| Compound | Symmetry | Case | observed | Functional | Remark | Highest zone-center phonon [cm-1] |
|---|---|---|---|---|---|---|
| Al5Rh4Ta | P4/mmm, #123 | - | - | SevenNet-0 (machine-learned potential) | without LO-TO splitting | 381 |
| Ag2KO4Rb | Amm2, #38 | pressure: 10 GPa | - | DFT-r2SCAN | without LO-TO splitting | 639 |
| Cu2KRbTe4Zr | P2, #3 | - | - | DFT-HSE06 | without LO-TO splitting | 247 |
| RuScZnZr | F-43m, #216 | - | - | MACE-MPA-0 (machine-learned potential) | without LO-TO splitting | 207 |
| NiAs-type NiTe | - | - | - | PET-OMAD-S (machine-learned potential) | without LO-TO splitting | 213 |
| AsCd2I | I-42d, #122 | pressure: 2 GPa | - | DFT-PBEsol | without LO-TO splitting | 259 |
| CuIrNb2 | P4/mmm, #123 | - | - | DFT-PBEsol | without LO-TO splitting | 220 |
| CdHgS3SeZn2 | Amm2, #38 | (100) biaxial strain, ε = +0.75% | - | Stillinger-Weber (force field) | without LO-TO splitting | 428 |
| C2HfNbTa | Imm2, #44 | (001) biaxial strain, ε = -1% | - | MACE-MPA-0 (machine-learned potential) | without LO-TO splitting | 647 |
| S4SnZn3 | I-42m, #121 | - | - | DFT-PBEsol | without LO-TO splitting | 306 |
| CSn7 | P-43m, #215 | [001]–[110] shear strain: +4.5% | - | DFT-PBEsol | without LO-TO splitting | 445 |
| Nb2Pd | I4/mcm, #140 | - | - | WC | without LO-TO splitting | 308 |
| Co2GaHf | P4/mmm, #123 | (001) biaxial strain, ε = +3% | - | DFT-PBEsol | without LO-TO splitting | 225 |
| AlN2Sc | C2/m, #12 | - | - | DFT-r2SCAN | without LO-TO splitting | 784 |
| CoLaNiP2 | I-4m2, #119 | - | - | DFT-PBEsol | without LO-TO splitting | 352 |
| Al3Bi4Ga2P | R3m, #160 | fixed Ga2Al3PSb4 cell | - | DFT-r2SCAN | without LO-TO splitting | 441 |
| Al3BN4 | P-43m, #215 | pressure: 3 GPa | - | DFT-r2SCAN | without LO-TO splitting | 796 |
| FInO3Pb2 | P4/nmm, #129 | - | - | DFT-HSE06 | without LO-TO splitting | 638 |
| hexagonal GaS | - | [1-100]–[11-20] shear strain: +1.12% | unstrained GaS (hexagonal layered, P63/mmc): highest zone-centre phonon 360 cm⁻¹ (300 K, Raman spectroscopy) | r2SCAN+D3(BJ) | without LO-TO splitting | 367 |
| LaNa2SbTe4 | P2/m, #10 | - | - | DFT-PBEsol | without LO-TO splitting | 161 |
| Cr2InS3Sc6 | C2/m, #12 | - | - | DFT-r2SCAN | not the ground state; without LO-TO splitting | 355 |
| Ge2PbTe3 | Cm, #8 | (001) biaxial strain, ε = -2% | - | DFT-r2SCAN | without LO-TO splitting | 151 |
| BiLaO6Sc2 | Imm2, #44 | - | - | DFT-PBEsol | without LO-TO splitting | 676 |
| Al3CoIrNiZr3 | P-6, #174 | - | - | DFT-PBEsol | without LO-TO splitting | 340 |
| Ga5PSb4 | R3m | - | - | DFT-r2SCAN | without LO-TO splitting | 345 |
| InLiRh2 | Fm-3m, #225 | - | - | HISS | without LO-TO splitting | 390 |
| BIn2P3 | I-4m2, #119 | - | - | PET-OMAD-S (machine-learned potential) | without LO-TO splitting | 596 |
| CrNaS4Ti | Cm, #8 | - | - | DFT-HSE06 | without LO-TO splitting | 401 |
| CuNiRhTa | I-4m2, #119 | - | - | MACE-MPA-0 (machine-learned potential) | without LO-TO splitting | 207 |
| Au4Pt | I4/m, #87 | - | - | EAM (force field) | without LO-TO splitting | 130 |
| MgHf2Au3 | P4/mmm | at 7.5 GPa | - | PET-OMat-S (machine-learned potential) | without LO-TO splitting | 264 |
| AsN6PZn4 | Cm, #8 | - | - | DFT-HSE06 | without LO-TO splitting | 969 |